{"compound": "CClN", "space_group": "Pmmn", "system": "at 1.5 GPa", "method": "LDA", "computed minimum direct energy gap [eV]": 5.628}
{"compound": "Sn₂ZrHfS₈", "space_group": "P2/m", "system": "strained +4.5% in shear between [100] and [010]", "method": "r2SCAN+D3(BJ)", "computed minimum direct energy gap [eV]": 0.979}
{"compound": "Rb₂TeO₂F₄", "space_group": "I4/m", "method": "GW (G0W0 from r2SCAN)", "computed minimum direct energy gap [eV]": 7.488, "median photon energy of the optical transitions [eV]": 17.55}
{"compound": "C7H10O5", "space_group": "P1", "method": "BEEF-vdW", "computed minimum direct energy gap [eV]": 4.799}
{"compound": "Cr₂S₃Se", "space_group": "P3m1", "system": "under biaxial strain of +0.5% in the (0001) plane", "method": "HSE12", "computed minimum direct energy gap [eV]": 0.853}
{"compound": "Pb₄SSe₃", "space_group": "Cmmm", "method": "HSE", "computed minimum direct energy gap [eV]": 0.772}
{"compound": "CdGaSbS", "space_group": "R3m", "method": "HSE", "computed minimum direct energy gap [eV]": 0.885}
{"compound": "Al₂Se₃S₂", "space_group": "Cm", "system": "+2% [010] uniaxial strain, lateral dimensions fixed", "method": "GGA-PBEsol", "computed minimum direct energy gap [eV]": 2.146}
{"compound": "BaSnF6", "space_group": "Fm-3m", "system": "-1.6% biaxial strain in the (111) plane", "method": "GW (G0W0 from r2SCAN)", "computed minimum direct energy gap [eV]": 10.46}
{"compound": "Mg₂SbAs₃", "space_group": "Cmc2₁", "method": "HSE", "computed minimum direct energy gap [eV]": 1.335}
{"compound": "C₅FeO₅", "space_group": "C2/c", "system": "under biaxial strain of -1.2% in the (100) plane", "method": "r2SCAN+D3(BJ)", "computed minimum direct energy gap [eV]": 3.894}
{"compound": "Sn₂BiScBa₂O₉", "space_group": "Cmmm", "method": "HSE", "computed minimum direct energy gap [eV]": 3.703, "median photon energy of the optical transitions [eV]": 8.323}
{"compound": "Zn₂Mg₂S₃Te", "space_group": "R3m", "method": "HSE", "computed minimum direct energy gap [eV]": 1.290}
{"compound": "AlKTe₂", "space_group": "P4₂/m", "system": "under biaxial strain of -1.5% in the (001) plane", "method": "evGW0@PBEsol", "computed minimum direct energy gap [eV]": 3.951}
{"compound": "Sn4GeS4Se6", "space_group": "P3m1", "system": "+3.6% uniaxial strain along [0001]", "method": "PBE0", "remark": "doubtful: the run may have ended in a false, metastable or unconverged electronic or spin state", "computed minimum direct energy gap [eV]": 1.810}
{"compound": "BaSrNb4O12", "space_group": "P2/m", "system": "-1.2% biaxial strain in the (100) plane", "method": "BEEF-vdW", "computed minimum direct energy gap [eV]": 3.264, "measured": "unstrained Ba0.5Sr0.5Nb2O6 (alloy, P4bm): smallest direct gap 4.4 eV (photoelectrolysis quantum efficiency)"}
{"compound": "MgRbCsH₄", "space_group": "Cmcm", "method": "HSE", "computed minimum direct energy gap [eV]": 4.335}
{"compound": "tellurium", "space_group": "P4₁", "method": "HSE12s", "computed minimum direct energy gap [eV]": 1.016, "measured": "Te (P3121): band gap 0.33 eV"}
{"compound": "SnSi₄Ge₅", "space_group": "Imm2", "method": "r2SCAN0", "computed minimum direct energy gap [eV]": 1.619}
{"compound": "AuSbS₂", "space_group": "Pnma", "method": "LAK", "computed minimum direct energy gap [eV]": 1.184}
{"compound": "HfV2WO10", "space_group": "P4", "system": "at 10 GPa", "method": "PBE0", "computed minimum direct energy gap [eV]": 3.284, "median photon energy of the optical transitions [eV]": 8.288}
{"compound": "BaAl2TiO6", "space_group": "R32", "method": "HSE", "computed minimum direct energy gap [eV]": 3.094, "hole effective mass (harmonic mean over directions) [m_0]": 1.010}
{"compound": "Ba2ScBiO2Te3", "space_group": "Cm", "method": "HSE", "computed minimum direct energy gap [eV]": 2.707}
{"compound": "C₂₀H₈S₂", "space_group": "P2₁/c", "method": "HSE06+D3", "computed minimum direct energy gap [eV]": 2.678}
{"compound": "CsGeO₆Cl", "space_group": "P312", "system": "uniaxial strain ∥ [11-20]: -1.6%", "method": "HSE", "computed minimum direct energy gap [eV]": 4.431, "strain energy Es [meV per atom]": 2.129, "uniaxial stress σ (positive in tension) [GPa]": -2.679}
{"compound": "C₁₈H₈N₄O₂", "space_group": "P2₁/c", "system": "at 2 gigapascals", "method": "HSE06+D3(BJ)", "computed minimum direct energy gap [eV]": 2.379}
{"compound": "Sn₄Se₃Te", "system": "two-dimensional (2D) nanosheet, biaxially strained in plane by +2.25%", "method": "GW (G0W0 from r2SCAN)", "computed minimum direct energy gap [eV]": 2.318}
{"compound": "Ge₉Si", "space_group": "I-4", "method": "HSE", "computed minimum direct energy gap [eV]": 1.112}
{"compound": "BeCd3S2Se2", "space_group": "R3m", "method": "HSE", "computed minimum direct energy gap [eV]": 1.823}
{"compound": "Cs2NaScCl6 double perovskite", "space_group": "Fm-3m", "system": "+2% biaxial strain in the (001) plane, other dimensions held", "method": "DD-r2SCANH", "computed minimum direct energy gap [eV]": 7.765}
{"compound": "InSbS₃", "space_group": "P3m1", "system": "constrained to the InSbSe₃ lattice", "method": "HSE06+D3(BJ)", "computed minimum direct energy gap [eV]": 1.597, "hole effective mass (harmonic mean over directions) [m_0]": 0.766}
{"compound": "carbon ditelluride", "space_group": "R-3c", "system": "at 1 gigapascals", "method": "r2SCAN+D3(BJ)", "computed minimum direct energy gap [eV]": 1.037}